- tetragonal W3NbC4 in P4/mmm, no. 123: MACE-MPA-0 (machine-learned potential) shear modulus (Hill average) 47.81 GPa, Young's modulus (Hill average) 136.4 GPa, elastic constant C11 560.6 GPa, elastic constant C12 361.5 GPa, elastic constant C13 182.7 GPa, elastic constant C33 352.3 GPa
- trigonal ordered CdS0.5Te0.5 in P3m1, no. 156, (0001)-plane biaxial strain: +3%, cell clamped out of plane: Stillinger-Weber (force field) energy relative to the unstrained cell 18.31 meV/atom, mean in-plane stress, positive in tension 3.242 GPa
- monoclinic TaNbO5 in P2_1/m, no. 11, (001) plane strained biaxially by +1.6%: PBE lattice constant a 4.013 Å, lattice constant b 3.917 Å, lattice constant c 12.90 Å, density 5.794 g/cm³, mean distance to the nearest neighbour 1.885 Å, shortest distance from Nb to its first shell of neighbours 1.781 Å
- GaSb in I-4m2, -1.5% uniaxial strain along [110]: PET-MAD-S 1.6 (machine-learned potential) (remark: without LO-TO splitting) top optical phonon 149 cm⁻¹ [measured: unstrained GaSb (zinc blende, F-43m): highest zone-centre phonon = 225.6 cm⁻¹ (Raman scattering)]
- monoclinic Pb3As2O8 in C2, no. 5: r2SCAN energy of formation -1.49 eV per atom [measured: Pb3As2O8 (P21/c): formation enthalpy = -1780.2 kJ/mol (298 K)]
- tetragonal lead titanium oxide, (110) plane strained biaxially by -1.6%: PBEsol theoretical band gap 1.62 eV
- orthorhombic Li2ScTa in Pmm2, no. 25, under uniaxial strain of +1.5% in the [100] direction, other dimensions fixed: LDA mean Fermi velocity 3.254 10⁵ m/s, energy relative to the unstrained cell 1.491 meV/atom, uniaxial stress, positive in tension 1.955 GPa
- tetragonal CaSnBi2 in P4/mmm, no. 123: PBEsol+D3(BJ) (remark: doubtful) mean Fermi velocity 7.768 10⁵ m/s
- NdVO3 in Pm-3m: PBEsol lattice constant a 3.804 Å, density 7.338 g/cm³, mean distance to the nearest neighbour 2.059 Å, shortest distance from Nd to its first shell of neighbours 2.690 Å, longest distance from Nd to its first shell of neighbours 2.690 Å [measured: a = 3.89 Å (diffraction); NdVO3 (perovskite, Pnma): density = 6.868 g/cm³ (from unit-cell volume)]
- Cs3YBr6 in Fm-3m: PBEsol (remark: doubtful) hole mass (harmonic mean over directions) 2.452 m_e
- cubic BaMoO3, under 15 GPa: PET-MAD-S 1.6 (machine-learned potential) (remark: without LO-TO splitting) top optical phonon 642 cm⁻¹
- tetragonal ordered Ga0.5Al0.5P in P-4m2, no. 115, uniaxially strained by +0.75% along [001]: PBEsol lowest optical phonon at the zone centre (negative if imaginary) 116.8 cm⁻¹, mean electronic relative permittivity 9.467, long-wavelength refractive index (mean over directions) 3.077